DFT results

crystal  space group  system  functional  remark  result  experiment
rhombohedral ordered Sc$_{0.75}$Al$_{0.25}$N  R$\bar{3}$m  -  PBEsol  -  unit cell dimension a 3.096 Å; c 30.16 Å; crystal density 4.335 g/cm3; average nearest-neighbor distance 2.173 Å  -
tetragonal TiTaCN  P4/mmm  -  MACE-MPA-0 (machine-learned potential)  without LO-TO splitting  ω$_{max}$(Γ) 475 1/cm  -
TaSbO5  I4mm  at 2.5 GPa  PBE  -  volume change -2.096 %  -
cubic La$_{3}$Al  Pm$\bar{3}$m  -  MACE-MPA-0 (machine-learned potential)  -  polycrystalline P-wave velocity 3.379 km s⁻¹; v$_{t}$ (polycrystal) 2.003 km s⁻¹; Debye temperature from elastic constants 210.5 K  Debye temperature = 160 K (single crystal, calorimetric, T^3 term of the low-temperature heat capacity in 5 T)
rhombohedral ordered Zr$_{0.4}$Ti$_{0.6}$N  R$\bar{3}$m  under uniaxial strain of +1% in the [1$\bar{1}$00] direction  PBE  -  cell volume per atom 10.7 Å^3/atom  -
w-boron nitride  P6$_{3}$mc  -2.25% equibiaxial strain in (0001)  r2SCAN  without LO-TO splitting  ω$_{max}$(Γ) 1173 1/cm  unstrained BN (hexagonal, AA' stacking, P63/mmc): highest zone-centre phonon = 1366 cm⁻¹ (Raman spectroscopy)
α-platinum dioxide  P6$_{3}$mc  under uniaxial strain of -3% in the [1$\bar{1}$00] direction, other dimensions fixed  PBE+D3(BJ)  -  elastic strain energy 12.29 meV/atom; σ$_{uniaxial}$ (tensile > 0) -10.40 GPa  -
W4S5Se3  Pm  +1% biaxial strain in the (001) plane  GW (G₀W₀@PBE)  -  calculated E$_{g}$ 1.27 eV  -
cubic HfRh$_{3}$  Pm$\bar{3}$m  -1.2% equibiaxial strain in (001)  SevenNet-l3i5 (machine-learned potential)  -  elastic strain energy 3.303 meV/atom; average in-plane stress (tensile positive) -2.923 GPa  -
hexagonal Mn$_{3}$Sn  P6$_{3}$/mmc  non-spin-polarized  PBE  -  cell volume per atom 13.7 Å^3/atom  -
hcp Ge  P63/mmc  -  PBE  -  electronic DOS in a window of about ±0.2 eV centered on the Fermi energy 0.456 states/eV per atom  -
cubic rubidium hexabromotellurate (Rb$_{2}$TeBr$_{6}$)  Fm$\bar{3}$m  constrained to the Rb$_{2}$TeCl$_{6}$ lattice  PBE  -  mean electronic dielectric constant ε$_{∞}$ 4.532; long-wavelength index of refraction (isotropic average) 2.129; optical birefringence (extraordinary minus ordinary) 0.000  -
orthorhombic ordered Hf$_{0.5}$Zr$_{0.25}$Ti$_{0.25}$O$_{2}$  C222  biaxially strained by +1.5% in the (001) plane, cell otherwise fixed  PBEsol  doubtful  directionally averaged hole effective mass (harmonic mean) 2.531 m0  -
orthorhombic lithium hydrosulfide (LiHS)  Pmc2$_{1}$  under uniaxial strain of -3% in the [010] direction  PBEsol  -  longest H–neighbour distance in the first coordination sphere 1.359 Å; mean transverse strain ε$_{trans}$ 0.553 %  -
orthorhombic NbWCO  Pmma  constrained to the NbWCN lattice  SCAN  -  electronic DOS in a window of about ±0.2 eV centered on the Fermi energy 0.447 states/eV per atom  -
tetragonal LiScRu$_{2}$O$_{6}$  I$\bar{4}$2m  -  SevenNet-l3i5 (machine-learned potential)  -  cell volume per atom 11.1 Å^3/atom  -
HfZrTi2O8  Cmm2  +1% uniaxial strain along [100]  PET-MAD-S 1.6 (machine-learned potential)  without LO-TO splitting  ω$_{max}$(Γ) 787 1/cm  -
rhombohedral BaNi$_{2}$P$_{2}$O$_{8}$  R$\bar{3}$  +1% equibiaxial strain in (10$\bar{1}$0)  SevenNet-0 (machine-learned potential)  -  elastic strain energy 0.869 meV/atom; average in-plane stress (tensile positive) 1.103 GPa  -
Ca3SnI8  P3m1  -1% biaxial strain in the (0001) plane  LDA  -  electron effective mass 0.36 m0  -
tetragonal Zr$_{5}$CN$_{4}$  I4/m  -  PBE  -  N(E$_{F}$) 0.269 states/eV per atom  -
TaNb3Mo2C3  P3m1  -  PET-OMat-S (machine-learned potential)  -  cell volume per atom 13.7 Å^3/atom  -
rocksalt barium sulfide  -  -  PBEsol  -  ΔH$_{f}$ -2.14 eV atom⁻¹  formation enthalpy = -440 kJ/mol, or -2.3 eV/atom (NaCl type (B1), 298 K)
tetragonal lithium aluminum hydride (LiAlH$_{4}$)  I4$_{1}$/a  -  r2SCAN  without LO-TO splitting  ω$_{max}$(Γ) 1797 1/cm  LiAlH4 (P21/c): highest zone-centre phonon = 1837 cm⁻¹ (Raman)
SnGeO2  P4/nmm  +1.6% biaxial strain in the (001) plane, other dimensions held  r2SCAN+rVV10  -  electron effective mass 0.28 m0  -
monoclinic Co$_{3}$ZnF$_{8}$  P2/m  under uniaxial strain of +3% in the [010] direction  r2SCAN  -  maximum atom-resolved spin moment 2.703 μB  -
2H-SnS2  P-3m1  -0.8% biaxial strain in the (0001) plane  PBE0  -  calculated minimum direct band gap 3.426 eV  unstrained SnS2 (CdI2 type (C6), P-3m1): smallest direct gap = 2.88 eV (direct transition, optical absorption)
ordered Mo$_{0.5}$W$_{0.5}$S$_{2}$  -  sheet, ΔL/L$_{0}$ = +4.5% along the in-plane direction orthogonal to a shortest lattice vector, other dimensions clamped  GFN1-xTB (tight binding)  -  calculated minimum direct band gap 1.449 eV  -
LaYTe$_{6}$  -  sheet, both in-plane lattice constants changed by +3%  PBE  -  E$_{vac}$ − E$_{F}$ 5.15 eV  -
trigonal AlB$_{5}$N$_{4}$P$_{2}$  P3m1  -  RPBE  -  calculated minimum direct band gap 0.997 eV  -
WMo  C2/m  +1.5% uniaxial strain along [010], other dimensions held  PBEsol  -  average nearest-neighbor distance 2.718 Å; distance from tungsten to the closest atom in its first coordination shell 2.719 Å; longest W–neighbour distance in the first coordination sphere 2.752 Å  -
rhombohedral NaInF$_{4}$  R$\bar{3}$m  -  PBEsol  doubtful  c 18.23 Å  -
TiSSe  -  sheet, uniaxially strained in-plane by -1.2%, normal to a shortest lattice vector  PBEsol  -  electronic DOS in a window of about ±0.2 eV centered on the Fermi energy 0.252 states/eV per atom; elastic strain energy 1.247 meV/atom; 2D uniaxial stress σ (positive in tension) -0.871 N/m  -